Calculated properties

At the DFT (PBEsol) level, hexagonal GaScMg (P-62m, No. 189) shows a computed bandgap of 0.00 eV.
At the hybrid DFT (HSE06) level, a (11-20)-oriented surface of hexagonal AgNi2Co3 (P-6m2, No. 187) (7.6-Å-thick slab) shows a computed bandgap of 0.00 eV.
According to GW (G0W0@HSE06), TiO2 (P63/mmc) has a computed bandgap of 6.40 eV. As measured, TiO2 (TiO2(B)) has a band gap of 3.0 eV (n-type).
According to hybrid DFT (HSE06), monoclinic MoYN3 (C2/c, No. 15) has a computed bandgap of 2.99 eV.
According to DFT (PBEsol), a (10-10)-oriented surface of trigonal LaLi3As2 (P-3m1, No. 164) (11.2-Å-thick slab) has a computed bandgap of 0.26 eV.
At the DFT (r2SCAN) level, the (110) surface of HfRhCuZn (F-43m) (4.4 Å film) shows a computed bandgap of 0.00 eV.
According to hybrid DFT (HSE06), the (001) surface of Ba2Mg2Ga (C2/c) (11.2 Å film) has a computed bandgap of 0.00 eV.
According to DFT (r2SCAN), a (0001)-oriented surface of hexagonal PdCo3 (P6_3/mmc, No. 194) (8.2-Å-thick slab) has a computed bandgap of 0.00 eV.
At the hybrid DFT (HSE06) level, Rb2TeBr3ClI2 (Cm) shows a computed bandgap of 2.52 eV.
At the hybrid DFT (HSE06) level, orthorhombic Y2SeSTe (Imm2, No. 44) shows a computed bandgap of 2.40 eV.
At the hybrid DFT (HSE06) level, a (110)-oriented surface of tetragonal ZnAu3Y4 (P4/mmm, No. 123) (12.6-Å-thick slab) shows a computed bandgap of 0.00 eV.
According to PBEsol+D3(BJ), a (110)-oriented surface of cubic SrB6 (Pm-3m, No. 221) (8.9-Å-thick slab) has a computed bandgap of 0.00 eV. As measured, bulk SrB6 (cubic hexaboride, Pm-3m) has a band gap of 1.15 eV (single crystal, ARPES).
At the HISS level, Rh2NiAl3 (P4/mmm) shows a computed bandgap of 0.00 eV.
According to DFT (PBEsol), the (001) surface of CrB4 (Pnnm) (8.5 Å film) has a computed bandgap of 0.00 eV.
At the HISS+SOC level, a (11-20)-oriented surface of trigonal Cu2BaSe2 (P-3m1, No. 164) (6.3-Å-thick slab) shows a computed bandgap of 2.27 eV. In experiments on Cu2BaSe2 (Pnma), the optical gap is 1.8 eV (roughly, at room temperature, by optical transmission and diffuse reflectance, on a polycrystal).
According to DFT (r2SCAN), orthorhombic Mo2W3Nb (Imma, No. 74) has a computed bandgap of 0.00 eV.